According to PBEsol, tetragonal SrZn$_{2}$P$_{2}$ (space group I4/mmm, No. 139) (remark: without LO-TO splitting) has a highest Γ-point phonon frequency of 299 cm^-1. Experiment gives SrZn2P2 (P-3m1) a highest zone-centre phonon of 313 cm⁻¹ (film, Raman). At the PET-OMat-S+D3(BJ) (machine-learned potential) level, rhombohedral GaGeSe (space group R$\bar{3}$m, No. 166) (remark: without LO-TO splitting) shows a highest Γ-point phonon frequency of 298 cm^-1. According to PBEsol, Li4CaSb2 (space group R-3m) (remark: without LO-TO splitting) has a highest Γ-point phonon frequency of 404 cm^-1. At the rVV10 level, monoclinic MnPt$_{2}$Se$_{6}$ (space group C2/m, No. 12) (remark: without LO-TO splitting) shows a highest Γ-point phonon frequency of 249 cm^-1.